Calculated properties

Task: estimate the r²SCAN result for tetragonal Cs₂NiF₅ (space group P4/mmm, no. 123).
Answer: atomic volume 20.8 Å³ per atom

Q: What does r²SCAN give for tetragonal Cs₂AgCuBr₆ (space group I4/mmm, no. 139) (+2% (001) biaxial strain)?
A: The atomic volume is 33.0 Å³ per atom.

Q: What does r²SCAN give for hexagonal Mg₄CuPdGe₂ (space group P6̄m2, no. 187)?
A: The atomic volume is 17.7 Å³ per atom.

Q: What does GGA-PBEsol give for cubic trilithium arsenate (space group P4̄3n, no. 218) (-3% (001) biaxial strain)?
A: The atomic volume is 9.8 Å³ per atom.

Task: estimate the MACE-MPA-0 (machine-learned potential) result for tetragonal silicon ditelluride (space group I4/mcm, no. 140).
Answer: atomic volume 26.3 Å³ per atom

Task: estimate the r²SCAN result for tetragonal LuCu₄Al₈ (space group I4/mmm, no. 139).
Answer: atomic volume 14.8 Å³ per atom

Task: estimate the PET-MAD-S 1.6 (machine-learned potential) result for tetragonal Ba₆Bi₃N₂ (space group I4/mmm, no. 139).
Answer: atomic volume 37.6 Å³ per atom

Q: What does rev-vdW-DF2 give for orthorhombic W₂VReS₈ (space group Imm2, no. 44)?
A: The atomic volume is 17.6 Å³ per atom.

Q: What does HSE give for tetragonal CaCu₆Ge₂ (space group P4/mmm, no. 123)?
A: The atomic volume is 15.2 Å³ per atom.

Task: estimate the rVV10 result for C8H22N2O20 (space group P-1).
Answer: atomic volume 8.7 Å³ per atom
When it is measured, the volume is 8.80 Å³/atom (100 K, diffraction).

Q: What does r²SCAN give for tetragonal ordered Hf₀.₂Zr₀.₈Zn (space group P4/mmm, no. 123) (ε_[100] = +1.6%, uniaxial)?
A: The atomic volume is 18.3 Å³ per atom.

Q: What does r²SCAN give for tetragonal Ni₄Au₃ (space group I4/mmm, no. 139) (magnetic ordering: ferromagnetic)?
A: The atomic volume is 13.6 Å³ per atom.

Task: estimate the rVV10 result for triclinic C₆H₄F₄I₂N₂ (space group P1̄, no. 2).
Answer: atomic volume 14.3 Å³ per atom
Experiment gives it a volume of 15.10 Å³/atom (180 K, diffraction).

Q: What does rVV10 give for monoclinic C₆H₄Br₂O₂Se (space group Pc, no. 7)?
A: The atomic volume is 13.6 Å³ per atom.
Measurements on it find a volume of 13.96 Å³/atom (120 K, diffraction).

Task: estimate the vdW-DF3-opt1 result for tetragonal niobium(IV) fluoride (space group I4/mmm, no. 139) (+3% (001) biaxial strain).
Answer: atomic volume 13.7 Å³ per atom

Q: What does PET-OMAD-S (machine-learned potential) give for Si5CSn4 (space group R3m) (+0.5% biaxial strain in the (11-20) plane)?
A: The atomic volume is 23.3 Å³ per atom.

Q: What does HSE give for tetragonal Tl₃MnCl₅ (space group I4/mcm, no. 140)?
A: The atomic volume is 30.5 Å³ per atom.

Task: estimate the WC result for cubic LuMg₂La (space group Fm3̄m, no. 225).
Answer: atomic volume 27.3 Å³ per atom

Q: What does r²SCAN give for tetragonal tin monotelluride (space group I4₁md, no. 109)?
A: The atomic volume is 33.1 Å³ per atom.
As measured, SnTe (Fm-3m) has a volume of 31.11 Å³/atom (diffraction).

Q: What does GGA-PBEsol give for monoclinic Mg₃Sn₃Se₂Te₄ (space group C2/m, no. 12) (ε_[001] = +1%, uniaxial)?
A: The atomic volume is 27.2 Å³ per atom.

Q: What does PET-MAD-S 1.6 (machine-learned potential) give for monoclinic rhodium diantimonide (space group P2₁/c, no. 14) (ε_[100] = -1.2%, uniaxial)?
A: The atomic volume is 22.1 Å³ per atom.
Measurements on unstrained RhSb2 (P21/c) find a volume of 21.58 Å³/atom (diffraction).

Task: estimate the PET-OMat-S (machine-learned potential) result for CoCuAl2 (space group Cmme).
Answer: atomic volume 12.5 Å³ per atom

Q: What does r²SCAN give for triclinic Ba₂Cu₂Cd₂Te₅ (space group P1, no. 1) (at 1 GPa)?
A: The atomic volume is 31.0 Å³ per atom.

Q: What does LAK give for orthorhombic KBa₂BiO₅ (space group Immm, no. 71) (-1% (010) biaxial strain)?
A: The atomic volume is 19.1 Å³ per atom.